DFT results

compound; symmetry; case; theory; V/N [A^3/atom]; expt.
TiSiO4; Cmmm; -0.75% biaxial strain in the (010) plane; PET-OMat-S (machine-learned potential); 9; -
ordered Sr0.5Ca0.5HfO3; No. 65; -; DFT (PBE); 14; -
ordered W0.5Mo0.5Se2; No. 51; -; MACE-MPA-0+D3(BJ) (machine-learned potential); 21; -
CsLiCrO4; No. 216; -; PBE+U; 20; -
B2NP; No. 12; at 0.5 GPa; DFT (LDA); 12; -
w-BN; -; +2% equibiaxial strain in (11-20); non-SCC DFTB (tight binding); 7; unstrained BN (F-43m): volume = 5.91 Å³/atom (diffraction)
ordered SnS0.5Se0.5; No. 25; uniaxial strain ε = -1% along [010]; DFT (PBEsol); 25; -
ordered SnS1.5Te0.5; No. 156; -; vdW-DF-C09; 25; -
hcp Ag; P63/mmc; -; DFT (PBE); 18; volume = 17.81 Å³/atom (diffraction)
rhombohedral BiFeO3; No. 161; uniaxial strain ε = -1% along [0001]; MACE-MPA-0 (machine-learned potential); 13; unstrained BiFeO3 (R3c): volume = 12.40 Å³/atom (10 K, diffraction)
SnGeSiO6; P2; -; rigid-ion Morse (force field); 18; -
LiMg14BiO16; No. 123; -; SevenNet-l3i5 (machine-learned potential); 10; -
Sr2TiMoS6; No. 87; -; PW91; 21; -
InGa2AlO6; R3; -2.4% biaxial strain in the (0001) plane; DFT (PBEsol); 10; -
wurtzite InN; No. 186; -; r²SCAN+D3(BJ); 15; volume = 15.39 Å³/atom (diffraction)
CoPtNi6; P4/mmm; -; DFT (PBEsol); 11; -
vacancy-ordered double perovskite Cs2PtCl6; -; -; CHGNet 0.3.0 (machine-learned potential); 32; volume = 29.41 Å³/atom (diffraction)
Fe2CoNiB4; Pm; -; DFT (PBEsol); 8; -
ZrTi7N4; Amm2; -3% uniaxial strain along [001]; PET-MAD-S 1.6 (machine-learned potential); 13; -
ordered Sn0.2Ge0.8S0.2Se0.8; No. 12; +1% equibiaxial strain in (001); rev-vdW-DF2; 24; -
InBN2; No. 8; -; PET-OMAD-S (machine-learned potential); 10; -
ordered Ge0.75Si0.25; No. 12; -3% equibiaxial strain in (001); r²SCAN+rVV10; 21; -
Zr3NbN4; Imma; -; DFT (r2SCAN); 12; -
ordered Hf0.25Ti0.75O2; No. 115; -0.5% equibiaxial strain in (100); DFT (PBEsol); 12; -